Calculated properties

formula; symmetry; system; lab value; method; remark; calculated largest gap near EF [eV]; calculated ε(lowest unoccupied) − ε(highest occupied) [eV]
LuRbO2; R-3m, no. 166; Hf-for-Lu substitution, 14.3% Hf; -; r2SCAN; -; 3.975; 0.000
ordered GaTe0.125Se0.875; P3m1, no. 156; -; -; PBE0@PBE; -; 1.905; 1.905
ZnHgCd2S4; P3m1, no. 156; As-for-S substitution (next to 3 Cd and 1 Hg), 6.25% As; -; PBEsol; doubtful: the moment doesn't fit the electron count, so bands are partly filled on this k-mesh; 0.216; 0.000
K2S; Fm-3m; -; -; HSE06@PBE; -; 3.285; 3.285
tetragonal WO3; P4/ncc, no. 130; -; WO3 (P21/c): band gap = 2.72 eV; HSE06@PBE; -; 2.635; 2.635
YCaNa3Se4; P-43m, no. 215; -; -; PBEsol; -; 2.408; 2.408
SnZrBa2O6; Fm-3m, no. 225; -; BaZr0.5Sn0.5O3 (alloy, Pm-3m): band gap = 4.2 eV (UV-vis diffuse reflectance at room temperature); HSE06@PBE; -; 6.011; 6.011
Sn3Zn2O8; P63mc, no. 186; -; -; PBEsol; -; 1.346; 1.346
Al3GaMg2O8; C2/m, no. 12; -; -; HSE06@PBE; -; 5.539; 5.539
Mo3WS2Se6; Cm, no. 8; neutral Mo vacancy (site 1 of 3), 24-atom cell; -; HSE06@PBE; -; 0.306; 0.306
WMo3S5Se3; P3m1, no. 156; neutral Se vacancy (site 2 of 3), 36-atom cell; -; HSE06; -; 0.863; 0.863
SnGeSiN4; Pm, no. 6; Ga-for-Sn substitution (site 1 of 2), 1 in 4; -; HSE06; -; 2.259; 0.000